DFT results

KEuPt2As2 [P-3m1]; revPBE; largest spin moment on one atom: 6.558 μB
NbP [P63/mmc]; DFT (PBEsol) (remark: doubtful); mean Fermi velocity: 3.084 10⁵ m/s
MnCoB [Pnma]; PET-OMat-S (machine-learned potential) (remark: not the ground state); lowest optical phonon at the zone centre (negative if imaginary): 181.5 cm⁻¹
CoNi2Ru [Cmmm]; DFT (LDA); density of states within about 0.2 eV of the Fermi level: 1.544 states/eV per atom; mean Fermi velocity: 2.523 10⁵ m/s; spin polarisation near the Fermi level: -33.95 %; largest spin moment on one atom: 1.654 μB
Ti3BC2 [I4/mmm], at 16 GPa; PET-MAD-S 1.6 (machine-learned potential); volume: 10 Å³ per atom
W3ZrS3Se5 [P3m1]; PBE+D3(BJ); volume: 20 Å³ per atom
Ta2NbCrN4 [P3m1], -2.25% biaxial strain in the (11-20) plane; DFT (PBE); net magnetic moment: 0.2 μB per atom
MnHfO3 [R3c]; DFT (PBE) (remark: not the ground state); largest spin moment on one atom: 4.324 μB
Ge2BiSbTe5 [R3m], -0.5% biaxial strain in the (0001) plane; DFT (LDA); volume: 29 Å³ per atom
AlSb [P4/mmm]; DFT (PBEsol) (remark: doubtful); density of states within about 0.2 eV of the Fermi level: 0.454 states/eV per atom
SnS2, two-dimensional (2D) nanosheet; DFT (PBE); mean in-plane Young's modulus of the sheet: 66.09 N/m
WTiO4 [Cmmm], -2% uniaxial strain along [100]; DFT (PBEsol); density of states within about 0.2 eV of the Fermi level: 0.611 states/eV per atom
ThNi5 [P6/mmm]; PET-OMat-S (machine-learned potential); bulk modulus: 159 GPa
MgZnSn2O6 [Cm]; DFT (r2SCAN) (remark: doubtful: it includes the strain energy of another functional's geometry); formation energy: -2.0 eV per atom
WSiO4 [Pnc2]; AM05; computed band gap: 0.0 eV
ScSi2TaO8 [I-4m2], -1% uniaxial strain along [001]; optB86b-vdW; mean electron effective mass: 1.88 electron masses
L12 TiZn3 [Pm-3m], +1% uniaxial strain along [110]; DFT (PBEsol); volume: 14 Å³ per atom [experiment: unstrained TiZn3 (Pm-3m): volume 15.20 Å³/atom (diffraction)]
YLaSiGeO7 [P1], +3.6% biaxial strain in the (010) plane; DFT (PBEsol); lattice constant a: 4.995 Å; lattice constant b: 5.630 Å; lattice constant c: 6.062 Å; density: 4.541 g/cm³; mean distance to the nearest neighbour: 1.808 Å; shortest distance from La to its first shell of neighbours: 2.373 Å
MgInAlO4 [R3m], at 4.5 GPa; PBEsol+D3(BJ); computed band gap: 2.6 eV
MnFeNi2 [P4/mmm], -3% biaxial strain in the (001) plane, other dimensions held; DFT (PBE); density of states within about 0.4 eV of the Fermi level: 0.901 states/eV per atom; largest spin moment on one atom: 2.913 μB
CSi4 [R3m]; DFT (PBEsol) (remark: without LO-TO splitting); highest zone-center phonon frequency: 715 cm⁻¹
TaWMo2N4 [Pmm2]; DFT (PBE); density: 12.21 g/cm³; mean distance to the nearest neighbour: 2.179 Å; lattice constant a: 2.898 Å; lattice constant b: 5.736 Å; lattice constant c: 10.02 Å; mean distance from the N site to its 6 nearest neighbours: 2.203 Å
Al4AsPSb2 [Pm], at 1.5 GPa; DFT (PBE) (remark: without LO-TO splitting); highest zone-center phonon frequency: 405 cm⁻¹
Ge4Sb2BrI [Cm]; PET-MAD-S 1.6 (machine-learned potential); formation energy: 0.1 eV per atom